Simulation summary

rev-vdW-DF2 gives a (001)-oriented film of AuGa (about 9 Å thick) (remark: doubtful) an average DOS within approximately ±0.2 eV of the Fermi level of 0.386 states/eV per atom.
Experiment gives MgO (rocksalt, Fm-3m) an electron affinity of 0.85 eV (300 K). DFT (PBEsol) gives a MgO(1 1 0) slab (11.9 Å film) an electron affinity (EA) of 2.54 eV.
In the lab, Ti (P63/mmc) shows a work function of 4.1 eV (photoelectric). DFT (PBE) predicts that an ω-Ti(11$\bar{2}$0) slab (6.8 Å film) has a work function Φ of 3.75 eV.
DFT (PBE) gives As$_3$Cd$_8$P$_3$Rb$_2$ (P2/m, monoclinic) (remark: doubtful) an average DOS within approximately ±0.4 eV of the Fermi level of 0.059 states/eV per atom.
DFT (PBEsol) gives CdMg$_2$O$_8$Zn$_5$ (Pm, monoclinic) a formation energy per atom of -1.71 eV/atom.
DFT (r2SCAN) predicts that Hf substituting for Ti in Ti3AlC (Pm-3m) (1 in 24) (remark: doubtful: it includes the strain energy of another functional's geometry) has a substitutional energy of 0.34 eV.
SevenNet-l3i5 (machine-learned potential) gives Cl$_2$LaLuO$_2$ (Imma, orthorhombic) an ω$_{max}$(Γ) of the simulation cell of 576.0 cm-1.
When SiC (F-43m) is measured, a = 4.359 Å (β (fcc)). DFT (PBE) gives 3C-SiC (F-43m) a unit cell dimension a of 4.379 Å.
PBE+D3(BJ) predicts that a nanosheet of S$_2$Ti (P$\bar{3}$m1, trigonal) (5 layers) has an average DOS within approximately ±0.2 eV of the Fermi level of 0.170 states/eV per atom.
vdW-DF2 gives the (100) surface of HfGeO4 (Cmmm) (6.5 Å film) an ionization potential of 8.22 eV.
PET-OMat-S (machine-learned potential) gives a bismuth atom occupying a tungsten lattice site (Bi$_{\mathrm{W}}$) in NbS$_2$Se$_2$W (P$\bar{6}$m2, hexagonal) (1 in 4) (remark: doubtful: it includes the strain energy of another functional's geometry) a substitutional energy of 4.16 eV.
DFT (PBE) predicts that a Pb$_2$Pd(1 0 1) slab (I4/mcm, tetragonal) (6.8 Å film) has an E$_{surf}$ of 0.52 J m⁻².
DFT (PBEsol) predicts that a neutral titanium antisite on the niobium site (Ti$_{\mathrm{Nb}}$) in NbRu$_4$TaTi$_2$ (P4/mmm, tetragonal) (32-atom cell) has an average DOS within approximately ±0.4 eV of the Fermi level of 0.722 states/eV per atom.
DFT (PBEsol) gives GaAlNP (R3m) a formation energy per atom of -0.29 eV/atom.
DFT (PBEsol) predicts that a CuPt-ordered AsGa$_2$Sb(11$\bar{2}$0) slab (6.3 Å film) (remark: doubtful) has an average DOS within approximately ±0.2 eV of the Fermi level of 0.070 states/eV per atom.
SCAN gives a GeSi(0 1 0) slab (Ama2, orthorhombic) (22.2 Å film, hydrogen-capped) an ionization potential of 4.69 eV.
DFT (r2SCAN) predicts that a molybdenum atom occupying a tungsten lattice site (Mo$_{\mathrm{W}}$) in D019 Ir$_3$W (1 in 6) has an average DOS within approximately ±0.4 eV of the Fermi level of 0.555 states/eV per atom.
MACE-MPA-0 (machine-learned potential) predicts that a neutral missing nitrogen atom (v$_{\mathrm{N}}$) in N$_3$NbTa$_2$ (R32, rhombohedral) (24-atom cell, from the pure elements) has a ΔE$_f$ of 3.47 eV.
When O3SrTi (I4/mcm) is measured, the volume is 11.84 Å³/atom (diffraction). PBEsol+U predicts that antiferrodistortive O$_3$SrTi has a cell volume per atom of 12.0 Å^3/atom.
When CrCuS2 (R3m) is measured, the ordered moment is 2.37 μB (for Cr, by neutron diffraction). DFT (PBE) predicts that CrCuS$_2$ (R3m, rhombohedral) has a maximum spin magnetic moment on a single atom of 2.970 μ_B.
DFT (r2SCAN) predicts that Th2N2BrCl (P21/m) has a computed maximum bandgap in the neighbourhood of the Fermi energy of 2.906 eV and a computed ε(lowest unoccupied) − ε(highest occupied) of 2.906 eV.
MACE-MPA-0+D3(BJ) (machine-learned potential) gives MoSTe (Cm) a formation energy per atom of -0.58 eV/atom.
revPBE gives TiZrSnSiO8 (P-1) (remark: doubtful: it includes the strain energy of another functional's geometry) an alloy formation enthalpy from the C2/m parent compounds TiSn$_2$SiO$_8$ and TiZr$_2$SiO$_8$ of 12.04 meV atom⁻¹.
optB88-vdW gives the (010) surface of HfZr2N3 (C2/m) (4.8 Å film) (remark: doubtful: it includes the strain energy of another functional's geometry) an E$_{surf}$ of 3.12 J m⁻².